Ni2Y [I4/mmm] by r2SCAN meta-GGA → cell volume per atom 17 Å³/atom; vs observed: Ni2Y (Fd-3m): volume 15.43 Å³/atom (diffraction)
NbO6Rb2V [C2/m] by r2SCAN meta-GGA → cell volume per atom 17 Å³/atom
Fe3Sb4U3 [I-43d] by r2SCAN meta-GGA → cell volume per atom 22 Å³/atom
SbTe4TlZn2 [P-3m1] by r²SCAN+rVV10 → cell volume per atom 31 Å³/atom
Ga2NiPa [Cmcm] by r2SCAN meta-GGA → cell volume per atom 17 Å³/atom
AuCsHg [P-6m2] by optB86b-vdW → cell volume per atom 35 Å³/atom
AlBBe [F-43m] by r2SCAN meta-GGA → cell volume per atom 10 Å³/atom
Lu4Pt3 [P4/mmm] by r2SCAN meta-GGA → cell volume per atom 22 Å³/atom
MoNiSi [Cmcm] by r2SCAN meta-GGA → cell volume per atom 12 Å³/atom
AlRe2W [P63/mmc] by r2SCAN meta-GGA → cell volume per atom 15 Å³/atom
F4SrZn [Cmc21] by r2SCAN meta-GGA → cell volume per atom 14 Å³/atom; vs observed: F4SrZn (I41/a): volume 14.42 Å³/atom (diffraction)
GaLiMg [P3m1] by r2SCAN meta-GGA → cell volume per atom 18 Å³/atom
Au2O3 (gold(III) oxide) [Fdd2] by r2SCAN meta-GGA → cell volume per atom 13 Å³/atom; vs observed: volume 12.95 Å³/atom (diffraction)
CaGa2N2 [P63/mmc] by r2SCAN meta-GGA → cell volume per atom 13 Å³/atom
NNbO7W [Imm2] by r²SCAN+D4 → cell volume per atom 12 Å³/atom
CCr3Zn2 [P4132] by r2SCAN meta-GGA → cell volume per atom 12 Å³/atom
As2Ni2Sr [I4/mmm] by r2SCAN meta-GGA → cell volume per atom 18 Å³/atom
Pt2B [Pnnm] by r2SCAN meta-GGA → cell volume per atom 13 Å³/atom
HfSe [P-6m2] by DFT (PBE) → cell volume per atom 20 Å³/atom
Be2F6KLi [P21] by r²SCAN+rVV10 → cell volume per atom 12 Å³/atom
InRbTe2 [I4/mcm] by r²SCAN+rVV10 → cell volume per atom 36 Å³/atom
ILaPbTe2 [Pmm2] by HSE06+D3 → cell volume per atom 36 Å³/atom
Zr2TiNbSb2 [P-4m2] by r2SCAN meta-GGA → cell volume per atom 21 Å³/atom
B3AsSe6 [Pa-3] by r2SCAN meta-GGA → cell volume per atom 29 Å³/atom
FrLaO2 [P63/mmc] by r2SCAN meta-GGA → cell volume per atom 22 Å³/atom
Ca2SnO4 (calcium orthostannate) [Pbam] by r²SCAN+rVV10 → cell volume per atom 13 Å³/atom; vs observed: volume 13.02 Å³/atom (diffraction)
CeNPRh [P4/nmm] by r2SCAN meta-GGA → cell volume per atom 16 Å³/atom
AlNaTe2 [I-42d] by r2SCAN meta-GGA → cell volume per atom 34 Å³/atom
BiKMo2O8 [I222] by r2SCAN meta-GGA → cell volume per atom 16 Å³/atom
Bi2TcZr6 [P-62m] by r2SCAN meta-GGA → cell volume per atom 23 Å³/atom
CuH2Y [P-6m2] by r2SCAN meta-GGA → cell volume per atom 13 Å³/atom
MgP8Sc [C2] by DFT (PBEsol) → cell volume per atom 19 Å³/atom